Computed values

Re in P63/mmc, +2% uniaxial strain along [0001] | GGA-PBEsol | calculated band gap Eg: 0.00 eV; vs experiment: unstrained Re (phase not stated): band gap = 0 eV (a metal, no gap)
InSbSeTe2 in C2/m | PBE+D3(BJ) | formation enthalpy: -0.25 eV per atom
wurtzite InN in P63mc | GGA-PBEsol | isotropic shear modulus μ (Hill approximation): 53.92 GPa | Young's modulus E in the Hill approximation: 142.9 GPa | C11: 214.8 GPa | C12: 107.2 GPa | C13: 88.90 GPa | C33: 222.4 GPa; vs experiment: C12 = 104 GPa (298 K); InN (P63mc): C11 = 225 GPa (film, grazing-incidence inelastic x-ray scattering), C13 = 108 GPa (film, grazing-incidence inelastic x-ray scattering), C33 = 265 GPa (film, grazing-incidence inelastic x-ray scattering)
Nb6AsP5 in Imm2, +1.6% [010] uniaxial strain | GGA-PBEsol | volume: 15.9 Å3/atom
PtIrSi in F-43m | revPBE | density of states N(E) averaged over approximately EF ± 0.2 eV: 0.292 states/eV per atom | mean Fermi speed: 10.57 10⁵ m/s
GaAlAsSb in P3m1, -1.5% equibiaxial strain in (0001) | PBE+D3 | volume: 25.8 Å3/atom
Cr3NiO6 in R3, on the lattice of Ti3NiO6 | LDA | max. atomic spin moment ms: 2.703 μB
Ba4HfSnO8 in C2/m | GGA-PBEsol | conduction-band effective mass: 0.50 m0
BiSbSeTe2 in Cm | PBE+D3(BJ) | volume: 31.1 Å3/atom
Al2SbBi in R3m | MACE-MPA-0 (machine-learned potential) (remark: without LO-TO splitting) | top zone-centre optical mode: 267 1/cm
ordered Hf0.25Ti0.75O2 in Cmmm, -1.5% [010] uniaxial strain | GGA-PBE | volume: 11.0 Å3/atom
ZrSnSe4 in Cmmm, pressure: 4.5 GPa | r²SCAN | longest Se–X distance (X = first-shell neighbor): 2.705 Å | relative change in volume ΔV/V0: -5.971 %
PbGeSi14 in P-42m | SCAN (remark: doubtful: it includes the strain energy of another functional's geometry) | formation enthalpy: 0.08 eV per atom
ordered ZnS0.75Te0.25 in Cm | GLLB-SC (remark: doubtful) | hole effective mass mh* harmonically averaged over directions: 0.368 m0
GaAlN2 in R-3m, on the lattice of ScAlN2 | GGA-PBEsol | nearest-neighbor distance averaged over all atoms: 2.126 Å | mean Ga-site bond distance (CN = 6): 2.162 Å
BaAg2ZrTe4 in Cmm2, +2% [100] uniaxial strain | GGA-PBE | volume: 35.7 Å3/atom
YCu4Al8 in I4/mmm | GGA-PBE | volume: 15.4 Å3/atom
cadmium germanium nitride in P-6m2 | r2SCAN+rVV10 (remark: doubtful) | mean Fermi speed: 3.233 10⁵ m/s
CdMnSb2 in P4/nmm | GGA-PBEsol | max. atomic spin moment ms: 3.304 μB
Ge3C in P-3m1 | GFN1-xTB (tight binding) | lowest Γ-point phonon frequency excluding acoustic modes (imaginary reported as negative): 41.68 1/cm
silicon carbide in P3m1, -2.4% equibiaxial strain in (10-10) | GGA-PBEsol | lowest Γ-point phonon frequency excluding acoustic modes (imaginary reported as negative): 160.6 1/cm | ⟨ε∞⟩: 7.051 | n_avg (long-wavelength limit, mean over directions): 2.655; vs experiment: unstrained SiC (phase not stated): electronic permittivity = 6.7 (table mostly at 300 K); unstrained SiC (α, P63mc): refractive index = 2.55
V6BiSb in P-6m2 | PET-OMat-S (machine-learned potential) | bulk modulus: 117 GPa
Nb2CN in Imma | PET-OMAD-S (machine-learned potential) | volume: 10.8 Å3/atom
SnSb2Te4, sheet | r²SCAN | ionization potential: 5.00 eV